formula; symmetry; functional; remark; result; expt.
Fe5Co3Ni2; Cmmm; EAM (force field); doubtful: it relaxed to a cell whose proportions differ from the given one's by over 8%; "shear modulus (Hill average) 56.66 GPa; Young's modulus (Hill average) 152.3 GPa"; -
HfSiO4; #166; DFT (PBEsol); -; volume 9.2 Å³ per atom; HfSiO4 (I41/amd): volume 10.73 Å³/atom (diffraction)
Pd5TlSe; #123; DFT (PBEsol); -; density of states within about 0.2 eV of the Fermi level 0.460 states/eV per atom; -
α-quartz GeO2; -; DFT-LDA; -; "density 4.476 g/cm³; lattice constant a 4.889 Å; lattice constant c 5.626 Å"; density 4.23 g/cm³ (trigonal, C8 type), a = 4.987, c = 5.652 Å (alpha-quartz type, 300 K, diffraction)